Computed values

PET-OMat-S (machine-learned potential) run on trigonal RuCrMo2N4 (No. 156), P3m1 order with 4% unlike pairs finished: volume = 9.8 Å³ per atom
r2SCAN run on cubic Laves phase Rh2Ca (remark: without LO-TO splitting) finished: highest zone-center phonon = 260 cm⁻¹
PBEsol+U run on AlVNb2O8 (Cm), spins ferromagnetic finished: largest spin moment on one atom = 1.451 μB
HSE06 run on Rh4Ni3PtGe4 (P-43m) finished: volume = 14.6 Å³ per atom
MACE-MPA-0 (machine-learned potential) run on trigonal GaRuCr (No. 156) finished: lowest optical phonon at the zone centre (negative if imaginary) = 122.5 cm⁻¹
PET-OMat-S (machine-learned potential) run on orthorhombic CdCu2GeS2Te2 (No. 40) finished: shear modulus (Hill average) = 20.43 GPa, Young's modulus (Hill average) = 54.17 GPa, highest zone-centre vibration of the computed cell = 278.0 cm⁻¹, energy relative to the Fmm2 order = 24.96 meV/atom, Poisson's ratio (Hill average) = 0.326, longitudinal speed of sound in a polycrystal = 3.856 km/s
LDA run on tetragonal Co2RuMgC (No. 123), +1.5% biaxial strain in the (001) plane finished: density of states within about 0.2 eV of the Fermi level = 1.096 states/eV per atom, spin polarisation near the Fermi level = -8.01 %, largest spin moment on one atom = 0.236 μB
TM run on purple plague (Al2Au), +2% uniaxial strain along [110] finished: volume = 18.0 Å³ per atom; vs lab value: unstrained Al2Au (Fm-3m): volume 18.00 Å³/atom (diffraction)
PBEsol run on rhombohedral AgRuCa2O6 (No. 146) finished: lattice constant a = 5.592 Å, lattice constant c = 13.81 Å, density = 5.128 g/cm³, mean distance to the nearest neighbour = 2.010 Å
LDA run on CeNi3B2 (P6/mmm) finished: density of states within about 0.2 eV of the Fermi level = 1.454 states/eV per atom
PBEsol run on monoclinic Pt3Fe4Mn (No. 6), -2% biaxial strain in the (001) plane finished: lattice constant a = 2.600 Å, lattice constant b = 8.302 Å, lattice constant c = 4.557 Å, density = 14.58 g/cm³, mean distance to the nearest neighbour = 2.480 Å, shortest distance from Mn to its first shell of neighbours = 2.401 Å
r2SCAN run on Cu2SnTe3 (Imm2) finished: calculated band gap = 0.00 eV
LDA run on SnSe, freestanding sheet (remark: doubtful) finished: electron effective mass = 0.09 electron masses
HSE06 run on orthorhombic MnLa2KO5 (No. 71), spins parallel (remark: doubtful) finished: calculated band gap = 0.69 eV
LDA run on orthorhombic HfNa2Cs2S4 (No. 21) finished: calculated smallest direct gap = 2.852 eV
PET-MAD-S 1.6 (machine-learned potential) run on tetragonal CdPb2SSe2 (No. 107) finished: formation energy = -0.66 eV per atom